DFT results

crystal, space group, functional, calculated band gap [eV], observed
Eu2PO3N, #2, r²SCAN+rVV10, 0.56, -
Cs6RbTlO4, P3m1, r²SCAN+rVV10, 1.83, -
Mn4F11, P1, r²SCAN+U, 0.32, -
MnKF4, #43, HSE06, 4.63, -
PdBaAs2, #63, HSE06, 0.57, -
Mn5Bi2Se2, P-3m1, r²SCAN+rVV10, 0.00, -
EuSO4, #82, r²SCAN+rVV10, 1.40, -
BeKPO4, #173, HSE06, 7.39, -
SrCs2Br2Cl2, #24, DD-r²SCANH with spin-orbit coupling, 6.90, -
Li3OF, #161, r2SCAN, 5.63, -
Zn2FeC6N6, #162, r²SCAN+rVV10, 3.10, -
AlLiO2, #122, DD-r²SCANH, 9.28, -
ZrH, #227, r2SCAN, 0.00, -
rock-salt BaSe, -, PBE, 2.02, band gap = 3.6 eV
CaSr4O5, #87, HSE06, 4.88, -
TiO2, #74, HSE06, 4.57, TiO2 (I41/amd): band gap = 3.4 eV